First-principles data

| Formula | Space group | System | Method | Remark | Result | lab value |
|---|---|---|---|---|---|---|
| monoclinic ordered GaP0.4As0.4Sb0.2 | Cm, no. 8 | -4.5% (001) biaxial strain, out-of-plane dimension fixed | DFT (PBEsol) | doubtful | hole effective mass m_h* harmonically averaged over directions 0.161 m₀ | - |
| tetragonal Cu2MgSnS4 | I-4, no. 82 | (001) biaxial strain, ε = +2% | PET-MAD-S 1.6 (machine-learned potential) | - | total energy per atom referenced to zero strain 3.065 meV/atom; average in-plane stress (tensile positive) 1.170 GPa | - |
| Zn2SeTe | P3m1 | - | MACE-MPA-0 (machine-learned potential) | - | G_Hill 21.70 GPa; Young's modulus E in the Hill approximation 56.68 GPa; elastic stiffness constant C11 79.70 GPa; elastic stiffness constant C12 38.82 GPa; elastic stiffness constant C13 26.36 GPa; elastic stiffness constant C33 95.37 GPa | - |
| monoclinic PbCd2SeTe2 | Cm, no. 8 | - | SevenNet-0 (machine-learned potential) | doubtful: the cell is unstable against strain in DFT | G_Hill 6.62 GPa; Young's modulus E in the Hill approximation 18.52 GPa; Poisson's ratio (Voigt–Reuss–Hill average) 0.399; aggregate compressional wave velocity V_P 2.625 km s⁻¹; transverse wave speed c_T in a polycrystalline solid 1.078 km s⁻¹; θ_D from elastic constants 108.8 K | - |
| Sn5Ge7 | C2 | - | DFT-LDA | doubtful: it includes the strain energy of another functional's geometry | formation energy 0.13 eV atom⁻¹ | - |
| rhombohedral Co3Ge2S2 | R-3m, no. 166 | +2.4% [0001] uniaxial strain | DFT (PBE) | - | electronic density of states near the Fermi level (within about 0.2 eV) 0.676 states/eV per atom | - |
| rock-salt SnSb | Fm-3m | +2% uniaxial strain along [111] | DFT (PBE) | - | mean atomic volume 29.6 Å3/atom | unstrained SnSb (Fm-3m): volume 28.79 Å³/atom (diffraction) |
| Cu3Au-type TiPt3 | - | - | DFT (PBEsol) | - | average Fermi velocity 2.593 10⁵ m/s; G_Hill 125.1 GPa; Young's modulus E in the Hill approximation 324.7 GPa; elastic stiffness constant C11 387.6 GPa; elastic stiffness constant C12 207.8 GPa; elastic stiffness constant C44 156.1 GPa | - |
| ScIn2AlO6 | Cm | -1% uniaxial strain along [100] | DFT (PBE) | - | maximum first-shell bond length around indium 2.309 angstrom; avg. transverse strain ε_T 0.279 % | - |
| trigonal SnMoSSe3 | P3m1, no. 156 | - | r2SCAN+rVV10 | doubtful: it includes the strain energy of another functional's geometry | formation energy -0.36 eV atom⁻¹ | - |
| SnBrI | - | 2D form, cell parameters taken from PbBrI | DFT (PBEsol) | doubtful | E_vac − E_VBM 6.06 eV | - |
| theta-Al2O3 | - | +2% [001] uniaxial strain | DFT (PBE) | - | hole effective mass m_h* harmonically averaged over directions 4.069 m₀; total energy per atom referenced to zero strain 3.043 meV/atom; uniaxial stress (+ tensile, − compressive) 4.971 GPa | - |
| monoclinic TaW2Mo3 | Pm, no. 6 | -0.75% [100] uniaxial strain | DFT (PBEsol) | - | cell parameter a 2.723 angstrom; lattice constant b 4.475 angstrom; lattice constant c 7.763 angstrom; calculated density 14.69 g cm⁻³; average nearest-neighbor distance 2.707 angstrom; shortest Mo–neighbor distance in the first coordination shell 2.685 angstrom | - |
| BN | Fmm2 | +2.4% uniaxial strain along [100], other dimensions held | r2SCAN+rVV10 | - | calculated smallest direct gap 5.086 eV | BN (hexagonal (layered), P63/mmc): smallest direct gap 6.42 eV (film, 300 K, photocurrent excitation spectroscopy) |
| orthorhombic AlB3P4 | Imm2, no. 44 | - | r2SCAN meta-GGA | doubtful | electronic density of states near the Fermi level (within about 0.2 eV) 0.035 states/eV per atom | - |
| tetragonal Pb3In2O6 | I4/mmm, no. 139 | - | AM05 | - | hole effective mass m_h* harmonically averaged over directions 1.254 m₀ | - |
| rhombohedral ordered Ga0.125Al0.875P | R3m, no. 160 | - | DFT (PBEsol) | - | mean atomic volume 20.4 Å3/atom | - |
| wurtzite MgTe | P63mc | -1.2% biaxial strain in the (0001) plane | DFT (PBEsol) | without LO-TO splitting | highest optical phonon frequency at Γ 268 cm-1 | - |
| monoclinic YSc5GaN7 | Cm, no. 8 | (001) biaxial strain, ε = +1.6% | DFT (PBEsol) | - | mean atomic volume 11.7 Å3/atom | - |
| alpha-BiI | C2/m, no. 12 | initial structure: C2/m, variant 2 | PW91 | doubtful: it includes the strain energy of another functional's geometry | total energy with respect to the C2/m structure (form 1) 4.73 meV/atom | - |
| monoclinic Ti4CN3 | C2/m, no. 12 | (001) biaxial strain, ε = +1.5% | DFT (PBEsol) | - | mean atomic volume 9.7 Å3/atom | - |
| monoclinic ordered Ge0.25Si0.75O2 | C2, no. 5 | (100) biaxial strain, ε = +2% | HSE06@PBE | - | calculated smallest direct gap 6.907 eV | - |
| MnCoTi2O6 | R3 | - | DFT (PBEsol) | not the ground state | formation energy -2.31 eV atom⁻¹ | - |
| monoclinic Cs2FeAs2O7 | Cc, no. 9 | - | PBE+U | - | magnetic moment 0.00 Bohr magnetons per atom | - |
| trigonal Sn4C3Ge | P3m1, no. 156 | - | DFT-LDA | doubtful: it includes the strain energy of another functional's geometry | formation energy 0.78 eV atom⁻¹ | - |
| tetragonal EuSrTi2O6 | I-42m, no. 121 | - | MACE-MPA-0 (machine-learned potential) | - | formation energy -3.30 eV atom⁻¹ | - |
| rhombohedral CuAlTi2O6 | R3, no. 146 | -1% [1-100] uniaxial strain | MACE-MPA-0+D3(BJ) (machine-learned potential) | - | total energy per atom referenced to zero strain 0.724 meV/atom; uniaxial stress (+ tensile, − compressive) -2.335 GPa | - |
| trigonal WMoCSi | P3m1, no. 156 | - | DFT (PBEsol) | - | electronic density of states near the Fermi level (within about 0.2 eV) 0.352 states/eV per atom; average Fermi velocity 4.358 10⁵ m/s; G_Hill 171.1 GPa; Young's modulus E in the Hill approximation 428.2 GPa; elastic stiffness constant C11 446.4 GPa; elastic stiffness constant C12 179.8 GPa | - |
| Ti3VO8 | Cmmm | -1.2% biaxial strain in the (100) plane | DFT (PBEsol) | - | max. atomic spin moment m_s 0.810 μB; total energy per atom referenced to zero strain 5.986 meV/atom; average in-plane stress (tensile positive) -7.719 GPa | - |
| orthorhombic Li2SiO3 | Cmc21, no. 36 | (100) biaxial strain, ε = -1.6% | HSE06@PBE | - | calculated smallest direct gap 7.827 eV | - |
| Ag2CO3 | C2/m | at 5 GPa | r2SCAN meta-GGA | - | m_e* 0.49 m₀ | - |
| Si2GeO6 | C2 | +0.5% uniaxial strain along [010] | DFT (PBE) | doubtful | hole effective mass m_h* harmonically averaged over directions 3.585 m₀ | - |